r2SCAN meta-GGA predicts that La3AlS6 (P3m1) has a minimum optical phonon frequency ω_min at the Γ point (imaginary modes negative) of -96.96 cm⁻¹, a mean high-frequency relative permittivity of 7.370 and a polarization-averaged long-wavelength refractive index of 2.715.
GGA-PBEsol predicts that indium (In) (R-3m) has a D(E) averaged from about 0.2 eV below to about 0.2 eV above EF of 0.517 states/eV per atom, a direction-averaged Drude plasma frequency of 9.798 eV, a Drude ħω_p (ab-plane component) of 9.520 eV, a c-axis Drude plasma frequency of 10.33 eV, a ⟨ρλ⟩ (orientational average) of 7.457 10⁻¹⁶ Ω m² and an in-plane ρλ product of 7.864 10⁻¹⁶ Ω m². As measured, In (I4/mmm) has a plasma energy of 10.9 eV (unrestricted Drude plus two-Lorentz fit).
r2SCAN meta-GGA gives barium gold phosphide (Ba2AuP) (Fm-3m) a calculated energy band gap of 0.90 eV.
PET-OMAD-S (machine-learned potential) predicts that As1 Mg2 Na2 P1 (P4mm) has a bulk modulus K of 35 GPa.
HSE06 hybrid DFT gives intermetallic ZrAu2Ga (Fm-3m) a D(E) averaged from about 0.2 eV below to about 0.2 eV above EF of 0.284 states/eV per atom.
r2SCAN meta-GGA predicts that As4 Ge1 Mg2 Sn1 (I-4) has a CBM effective mass of 0.10 m₀.
PET-OMat-S (machine-learned potential) gives intermetallic Nb6Cu3Ag (Amm2) a Hill-averaged shear modulus GH of 52.33 GPa, a Hill Young's modulus EH of 141.1 GPa, a largest normal-mode wavenumber at the simulation cell's Brillouin-zone center of 239.2 cm⁻¹, a mixing enthalpy with respect to I4/mmm Nb3Cu2 and I4/mmm Nb3Ag2 of 14.93 meV per atom, a ν (Hill average) of 0.348 and a longitudinal sound velocity vl (polycrystalline) of 5.113 km s⁻¹.
AM05 predicts that LuSc2InN (P4/mmm) has a ΔEf of -1.22 eV per atom.
PET-OMAD-S (machine-learned potential) gives Br5 Cl1 Cs2 Zr1 (Cm) an isotropic aggregate VS of 1.137 km s⁻¹ and a Debye temperature from elastic constants of 116.6 K.
BEEF-vdW gives Zr2S2SeTe (P3m1) a ΔEf of -1.35 eV per atom.
HSE06 hybrid DFT predicts that barium molybdenum fluoride (BaMoF6) (R-3) has a magnetic moment per atom of 0.25 Bohr magnetons per atom.
DFT-LDA predicts that intermetallic MgTi2Zr (P4mm) has a V/N of 18.8 A^3/atom.
B3LYP gives ordered Sc0.75Al0.25N (Pm-3m) (uniaxial [001] strain of -0.75%) a calculated energy band gap of 1.87 eV.
r2SCAN meta-GGA gives Al3 B2 P3 Sb2 (R3m) a ρ of 3.662 g/cm3, a mean nearest-neighbor separation of 2.266 Å, a cell length a of 3.799 Å, a lattice constant c of 47.78 Å and an average distance from the B site to its 4 nearest neighbors of 2.255 Å.
MACE-MPA-0+D3(BJ) (machine-learned potential) predicts that scandium yttrium tantalum oxide (ScYTa2O8) (P2) (remark: without LO-TO splitting) has a highest phonon wavenumber at q = 0 (without LO–TO splitting) of 805 cm⁻¹.
r2SCAN meta-GGA gives bcc gold a ρ of 18.52 g/cm3, a mean nearest-neighbor separation of 2.842 Å, a cell length a of 3.281 Å and a minimum pair distance r_min around Au sites of 2.842 Å. When Au (Fm-3m) is measured, the density is 19.32 g/cm³ (cast).